With r2SCAN, we obtain for tetragonal AgCuSrTe2 (space group No. 119) a highest zone-center phonon frequency of the computed cell of 149.2 cm-1 and an E_mix (ref. SrAg2Te2 and SrCu2Te2, both I4/mmm) of 39.16 meV atom⁻¹.
Calculations on Hf2GaN (space group P63/mmc) with LAK (remark: doubtful: it includes the strain energy of another functional's geometry) yield a ΔEf of -1.15 eV/atom.
With r2SCAN, we obtain for Cu2ZnTiS4 (space group I-42m) (remark: without LO-TO splitting) a highest phonon wavenumber at q = 0 (without LO–TO splitting) of 411 cm-1.
With HSE06, we obtain for SrIn2H2 (space group P-3m1) a lowest zone-center optical phonon frequency (negative if imaginary) of 76.01 cm-1.
With BEEF-vdW, we obtain for monoclinic TiVGe4 (space group No. 12) a ΔEf of -0.14 eV/atom.
With r²SCAN+D3(BJ), we obtain for tetragonal SnZr2AsTe2 (space group No. 115) a lowest zone-center optical phonon frequency (negative if imaginary) of 78.64 cm-1.
Calculations on hexagonal Zn3LaAg2 (space group No. 191) with HSE06 yield a density of states within about 0.2 eV of the Fermi energy of 0.432 states/eV per atom.
With r2SCAN, we obtain for ZrNi5As (space group P4/mmm) a ΔEf of -0.32 eV/atom.
Calculations on rhombohedral YCaAsS (space group No. 160) with HLE16 yield a reciprocal of the direction-averaged inverse hole effective mass of 0.524 m_e.
Calculations on orthorhombic SO2Cl2 (space group No. 43) (at 2 gigapascals) with DD-r²SCANH yield a calculated smallest direct gap of 7.621 eV.
Calculations on tetragonal Mg4KPAs2 (space group No. 123) with PBEsol (remark: without LO-TO splitting) yield a highest phonon wavenumber at q = 0 (without LO–TO splitting) of 320 cm-1.
Calculations on monoclinic Al2Ga2NSb3 (space group No. 8) with r2SCAN (remark: without LO-TO splitting) yield a highest phonon wavenumber at q = 0 (without LO–TO splitting) of 528 cm-1.
With r²SCAN-L, we obtain for hexagonal Hf2GeN (space group No. 194) (under biaxial strain of +2.4% in the (0001) plane) a cell volume per atom of 15.6 Å3/atom.
Calculations on hexagonal Ti2BP (space group No. 194) with HSE06 yield a density of states within about 0.2 eV of the Fermi energy of 0.236 states/eV per atom, an arithmetic mean of the Voigt and Reuss shear moduli of 109.6 GPa, a Hill-averaged Young's modulus of 270.9 GPa, an elastic constant C11 of 261.1 GPa, an elastic constant C12 of 96.44 GPa and an elastic constant C13 of 124.4 GPa.
With r²SCAN+SOC, we obtain for orthorhombic ordered Mo1.5W0.5IrCu (space group No. 21) a ΔEf of 0.08 eV/atom.
Calculations on h-GaTe with rVV10 yield a cell volume per atom of 31.7 Å3/atom. Experiment gives GaTe (C2/m) a volume of 29.94 Å³/atom (diffraction).
With BEEF-vdW, we obtain for tetradymite (Bi2Te2S) (space group R-3m) (+3.6% shear strain between [11-20] and [0001]) an elastic strain energy of 1.027 meV atom⁻¹ and a σ_shear of 0.270 GPa.
Calculations on triclinic ordered Al0.5In0.5GaS2Se (space group No. 1) ([010] axis strained by +2.4%, remaining dimensions unchanged) with HSE06 (remark: without LO-TO splitting) yield a highest phonon wavenumber at q = 0 (without LO–TO splitting) of 430 cm-1.
With SevenNet-l3i5 (machine-learned potential), we obtain for tetragonal InAg2Sm (space group No. 139) a ΔEf of -0.38 eV/atom.
With rVV10, we obtain for P2SSe2 (space group C2/m) a ΔEf of -0.03 eV/atom.
Calculations on hexagonal CoTi6Se2 (space group No. 189) with r2SCAN yield a lattice constant a of 6.915 angstrom, a lattice parameter c of 3.350 angstrom, a mass per unit volume of 6.034 g/cm3 and an average nearest-neighbor distance ⟨dNN⟩ of 2.544 angstrom.
With SG4, we obtain for tetragonal PtSnO4 (space group No. 109) a reciprocal of the direction-averaged inverse hole effective mass of 2.036 m_e.
Calculations on tetragonal Au4Pt4Rh (space group No. 139) with HSE06 yield a density of states within about 0.4 eV of the Fermi energy of 0.681 states/eV per atom and an E_mix (ref. Pt5Au4 and Rh5Au4, both I4/mmm) of 8.001 meV atom⁻¹.
Calculations on Mo2Sn3Ge (space group Fmm2) with PBEsol (remark: without LO-TO splitting) yield a highest phonon wavenumber at q = 0 (without LO–TO splitting) of 244 cm-1.